| crystal | space group | case | theory | result | measured |
|---|---|---|---|---|---|
| intermetallic ScAuCo<sub>4</sub> | F-43m, No. 216 | - | r2SCAN | electronic DOS in a window of about ±0.2 eV centered on the Fermi energy 0.923 states/eV per atom; spin polarization ratio near the Fermi energy -66.87 %; highest spin moment of any atom 1.855 μ_B | - |
| intermetallic LaNiAl<sub>3</sub> | I-4m2, No. 119 | - | r2SCAN | electronic DOS in a window of about ±0.2 eV centered on the Fermi energy 0.539 states/eV per atom | - |
| calcium manganese phosphide CaMn<sub>2</sub>P<sub>2</sub> | P-3m1, No. 164 | - | r2SCAN | electronic DOS in a window of about ±0.2 eV centered on the Fermi energy 0.627 states/eV per atom; spin polarization ratio near the Fermi energy -15.79 %; highest spin moment of any atom 2.979 μ_B | ordered moment = 4.2 μB (single crystal, for Mn, 6 K, single-crystal neutron diffraction) |
| Si<sub>7</sub>C | P-4m2, No. 115 | at 15 gigapascals | HSE06 | electronic DOS in a window of about ±0.2 eV centered on the Fermi energy 0.017 states/eV per atom | - |
| Mn3Co | Pm-3m | on the lattice of Mn3Ir | r2SCAN+SOC | electronic DOS in a window of about ±0.2 eV centered on the Fermi energy 0.523 states/eV per atom; highest spin moment of any atom 3.872 μ_B; maximum absolute local orbital moment 0.069 μ_B | - |
| intermetallic MoIr<sub>2</sub>CuAl<sub>4</sub> | P4mm, No. 99 | - | MS-PBEl | electronic DOS in a window of about ±0.2 eV centered on the Fermi energy 0.407 states/eV per atom; spin polarization ratio near the Fermi energy 25.66 %; highest spin moment of any atom 0.611 μ_B | - |
| FeB-type MnB | Pnma | -2% biaxial strain in the (100) plane | TM | electronic DOS in a window of about ±0.2 eV centered on the Fermi energy 0.464 states/eV per atom; spin polarization ratio near the Fermi energy 32.79 %; highest spin moment of any atom 1.980 μ_B | - |
| hafnium zirconium titanium nitride HfZr<sub>2</sub>TiN<sub>2</sub> | Amm2, No. 38 | - | MS0 | electronic DOS in a window of about ±0.2 eV centered on the Fermi energy 0.471 states/eV per atom | - |
| A15 tantalum | - | - | PBEsol | electronic DOS in a window of about ±0.2 eV centered on the Fermi energy 0.991 states/eV per atom | - |
| intermetallic RhZn<sub>2</sub>Ga | P4/mmm, No. 123 | lattice fixed to that of RhCu<sub>2</sub>Ga | PBEsol | electronic DOS in a window of about ±0.2 eV centered on the Fermi energy 0.355 states/eV per atom; mean Fermi speed 8.139 10⁵ m/s; ħω_p (directional average) 7.389 eV; free-carrier plasma energy in the ab plane 7.461 eV; c-axis Drude plasma frequency 7.243 eV; ⟨ρλ⟩ (orientational average) 7.870 10⁻¹⁶ Ω m² | - |
| intermetallic Sc<sub>2</sub>NiAg | Fm-3m, No. 225 | - | PBEsol | electronic DOS in a window of about ±0.2 eV centered on the Fermi energy 0.763 states/eV per atom; mean Fermi speed 4.750 10⁵ m/s; G<sub>Hill</sub> 33.96 GPa; Hill-averaged Young's modulus 92.00 GPa; elastic stiffness c11 142.4 GPa; elastic stiffness c12 86.88 GPa | - |
| CGe6Si | P3m1 | - | GFN1-xTB (tight binding) | electronic DOS in a window of about ±0.2 eV centered on the Fermi energy 0.158 states/eV per atom | - |
| intermetallic Lu<sub>2</sub>Mg | P6<sub>3</sub>/mmc, No. 194 | - | r2SCAN+SOC | electronic DOS in a window of about ±0.2 eV centered on the Fermi energy 1.029 states/eV per atom | - |
| titanium bismuth sulfide TiBiS<sub>2</sub> | P-6m2, No. 187 | - | LDA (VWN) | electronic DOS in a window of about ±0.2 eV centered on the Fermi energy 0.790 states/eV per atom; mean Fermi speed 3.567 10⁵ m/s; highest spin moment of any atom 0.001 μ_B | - |
| Al5N3As2 | R3m | - | LDA | electronic DOS in a window of about ±0.2 eV centered on the Fermi energy 0.263 states/eV per atom | - |
| tantalum niobium antimonide TaNbSb<sub>2</sub> | Pmm2, No. 25 | - | r2SCAN | electronic DOS in a window of about ±0.2 eV centered on the Fermi energy 0.231 states/eV per atom | - |
| tantalum vanadium carbide Ta<sub>2</sub>VC<sub>3</sub> | P-3m1, No. 164 | - | r2SCAN | electronic DOS in a window of about ±0.2 eV centered on the Fermi energy 0.385 states/eV per atom; ħω_p (directional average) 5.471 eV; free-carrier plasma energy in the ab plane 5.523 eV; c-axis Drude plasma frequency 5.365 eV; ⟨ρλ⟩ (orientational average) 9.280 10⁻¹⁶ Ω m²; resistivity–mean free path product in the basal plane 9.006 10⁻¹⁶ Ω m² | - |
| tantalum molybdenum silicide TaMoSi<sub>2</sub> | Pmm2, No. 25 | - | LDA | electronic DOS in a window of about ±0.2 eV centered on the Fermi energy 0.536 states/eV per atom; mean Fermi speed 4.822 10⁵ m/s | - |
| intermetallic MgCuPdZn | F-43m, No. 216 | - | r2SCAN-L | electronic DOS in a window of about ±0.2 eV centered on the Fermi energy 0.328 states/eV per atom; mean Fermi speed 10.58 10⁵ m/s | - |
| intermetallic MnFeZn<sub>4</sub> | P4/mmm, No. 123 | uniaxially strained by -0.8% along [100] | PBEsol | electronic DOS in a window of about ±0.2 eV centered on the Fermi energy 0.473 states/eV per atom; spin polarization ratio near the Fermi energy -14.50 %; highest spin moment of any atom 2.662 μ_B; energy difference ΔE with respect to the unstrained lattice 0.398 meV/atom; uniaxial stress (tension positive) -1.249 GPa | - |
| tantalum ruthenium germanide TaRuGe | P-6m2, No. 187 | - | SCAN | electronic DOS in a window of about ±0.2 eV centered on the Fermi energy 0.452 states/eV per atom; mean Fermi speed 6.374 10⁵ m/s | - |
| BaY2O2 | I4/mmm | - | LDA | electronic DOS in a window of about ±0.2 eV centered on the Fermi energy 0.689 states/eV per atom | - |
| yttrium iridium silicide Y<sub>2</sub>IrSi | Amm2, No. 38 | uniaxially strained by -1% along [001] | PBEsol | electronic DOS in a window of about ±0.2 eV centered on the Fermi energy 0.680 states/eV per atom; mean Fermi speed 3.203 10⁵ m/s; energy difference ΔE with respect to the unstrained lattice 0.533 meV/atom; uniaxial stress (tension positive) -0.764 GPa | - |
| intermetallic Y<sub>3</sub>Au<sub>2</sub>CuAl<sub>3</sub> | P-62m, No. 189 | - | PBEsol | electronic DOS in a window of about ±0.2 eV centered on the Fermi energy 0.438 states/eV per atom; G<sub>Hill</sub> 48.35 GPa; Hill-averaged Young's modulus 124.8 GPa; elastic stiffness c11 153.0 GPa; elastic stiffness c12 60.09 GPa; elastic stiffness c13 84.55 GPa | - |